Calculated properties

compound, space group, system, theory, remark, result, experiment
BaSrNi4Zn6, Amm2, -, SevenNet-l3i5 (machine-learned potential), -, shear modulus (VRH average) 23.69 GPa; Young's modulus (Voigt–Reuss–Hill average) 64.31 GPa; largest normal-mode wavenumber at the simulation cell's Brillouin-zone center 260.3 1/cm; mixing energy relative to SrNi2Zn3 and BaNi2Zn3 in the Cmcm structure 1.833 meV/atom; Voigt-Reuss-Hill Poisson ratio ν_VRH 0.357; longitudinal wave speed cL in a polycrystal 4.019 km s⁻¹, -
AgBS2, -, "slab model of the (100) surface, about 13 Å thick (on the ordered crystal's own axes), with O for the outermost S", DFT-PBEsol, -, calculated direct band gap 1.585 eV, -
CaHfNi2, P4/mmm, "Ca-site Cd, 25% Cd", SCAN, -, density of states within about 0.4 eV of the Fermi energy 0.578 states/eV per atom, -
CoPd3Ni4, I4/mmm, "(100) surface, 5.5 Å film", DFT-PBEsol, -, density of states within about 0.2 eV of the Fermi energy 1.439 states/eV per atom; spin polarisation of the electronic states near the Fermi level -74.20 %; largest local spin magnetic moment μ_spin 2.031 μ_B, -
rutile titania, P4_2/mnm, -, DFT-PBEsol, -, volume 10 A^3/atom, volume 10.41 Å³/atom (diffraction)
tetragonal yttrium disilicide(110), -, 11.1 Å film, HISS, -, calculated E_gap 0.0 eV, "bulk YSi2 (phase not stated): band gap 0 eV (metallic, no gap)"
Ni4Cu3Zn(100), I4/mmm, 4.0 Å film, r2SCAN+rVV10, -, total magnetic moment per atom 0.2 μB/atom, -
NbCl2I2, Immm, "neutral I-on-Cl antisite, 40-atom cell, from the pure elements", HSE06+D3(BJ), doubtful: it includes the strain energy of another functional's geometry, E_form 0.8 eV, -
CaY2O2(100), I4/mmm, 7.8 Å film, DFT-r2SCAN, -, surface formation energy 0.8 J m-2, -
Ti3Ga2N, P4_132, "N-site C, 1 in 4", BEEF-vdW, -, density of states within about 0.4 eV of the Fermi energy 0.784 states/eV per atom, -
TlCoB2O6, R-3, "Co-site Rh, 1 in 4", DFT-HSE06, doubtful: it includes the strain energy of another functional's geometry, substitution energy E_sub 0.8 eV, -
CaNbBi2O8, Cmmm, -, DFT-HSE06, -, density of states within about 0.4 eV of the Fermi energy 0.129 states/eV per atom, -